Computed values

When MgGeN2 (Pna21) is measured, the band gap is 4.28 eV (film, optical transmittance). With r2SCAN+D3(BJ), we obtain for MgGeN2 [R-3m] a calculated min. direct gap of 3.598 eV. With SCAN0, we obtain for Ba₂H₃Br [P3̄m1] a calculated min. direct gap of 4.357 eV. With HSE06 hybrid DFT, we obtain for Y₃ScO₆ (yttrium scandium oxide) [R3] (remark: doubtful: it includes the strain energy of another functional's geometry) a ΔHf of -3.7 eV/atom. Calculations on Ba₂La₂S₅ (barium lanthanum sulfide) [Ima2] with HSE06 hybrid DFT yield a calculated min. direct gap of 3.071 eV. With DFT (PBEsol), we obtain for Zr₃Mn₂Cu intermetallic [Cmmm] a D(E) averaged from about 0.2 eV below to about 0.2 eV above EF of 0.998 states/eV per atom. Calculations on Mo₃InO₉ (molybdenum indium oxide) [P6mm] (+2.4% axial strain in the [0001] direction) with HSE06 hybrid DFT yield a calculated band gap of 0.0 eV. Calculations on Sr2LuO3F [P4/nmm] with DFT-LDA (remark: doubtful: it includes the strain energy of another functional's geometry) yield a ΔHf of -3.5 eV/atom. Calculations on LaYFe₂CSi₂ [Cm] (+1.2% axial strain in the [010] direction) with DFT (PBEsol) yield a D(E) averaged from about 0.2 eV below to about 0.2 eV above EF of 0.483 states/eV per atom, an energy relative to the unstrained structure of 1.419 meV per atom and a longitudinal stress in uniaxial tension (+) or compression (−) of 2.305 GPa. Calculations on NaLiTiTeO₆ [R3] with HSE06 hybrid DFT yield a calculated band gap of 4.6 eV. In the lab, unstrained Sn (I41/amd) shows a volume of 27.05 Å³/atom (diffraction). Calculations on β-tin [I4₁/amd] (+1.2% axial strain in the [001] direction) with GFN1-xTB (tight binding) yield an atomic volume of 22 Å^3/atom. In experiments on CuNiO2 (phase not stated), the band gap is 2.4 eV (sol-gel film on p-Si). Calculations on CuNiO₂ (copper nickel oxide) [I4₁22] ((100) biaxial strain, ε = +2%) with HISS yield a calculated band gap of 0.0 eV. Measurements on ZnS (cubic, F-43m) find a band gap of 3.8 eV (single crystal). With r2SCAN meta-GGA, we obtain for 15R-zinc sulfide a calculated min. direct gap of 2.776 eV. With r2SCAN meta-GGA, we obtain for CoNi₂ intermetallic [C2/m] a calculated band gap of 0.0 eV. Calculations on Mn2Ni3 [R-3m] (-2.4% biaxial strain in the (10-10) plane) with DFT (PBEsol) (remark: doubtful) yield a magnetic moment of 0.2 μB/atom. Calculations on Fe2Pt3Ni2 [C2/m] with HSE06 hybrid DFT (remark: doubtful) yield an atomic volume of 14 Å^3/atom. With MACE-MPA-0 (machine-learned potential), we obtain for Ba3La6CoNi2 [P-31m] a C44 of 3.76 GPa, a Poisson's ratio (Hill) of 0.400, an isotropic aggregate VP of 2.093 km s⁻¹, a polycrystalline shear wave velocity of 0.853 km s⁻¹ and a θD from elastic constants of 86.05 K. Calculations on ScRhNiSn intermetallic [I4̄m2] (in the ScRhPtSn lattice) with LDA (VWN) yield a magnetic moment of 0.0 μB/atom. With r2SCAN meta-GGA, we obtain for BaSrSnBiO6 [F-43m] a D(E) averaged from about 0.2 eV below to about 0.2 eV above EF of 0.108 states/eV per atom. With mBJ, we obtain for pretulite (scandium phosphate) (+0.8% axial strain in the [100] direction) a conduction-band effective mass of 7.73 m₀. With MACE-MPA-0 (machine-learned potential), we obtain for W₅Mn₃ intermetallic [I4/mmm] a lowest q = 0 optical phonon frequency ν_opt (minus sign if imaginary) of 92.67 1/cm. With mBEEF, we obtain for Ag₂CrSe₂F [Pmmn] (↑↓↑↓ spin stacking of (010) planes) a magnetic moment of 0.0 μB/atom. Calculations on La2FeGaC [P4/mmm] (on the lattice of Sc2FeGaC) with HSE06 hybrid DFT yield a calculated band gap of 0.0 eV. With TASK, we obtain for YCdAsO [P4/nmm] (remark: doubtful) a conduction-band effective mass of 1.63 m₀. With PBE0@PBE, we obtain for InAl2Sb3 [Imm2] (+0.75% shear strain between [010] and [100]) a calculated min. direct gap of 1.996 eV.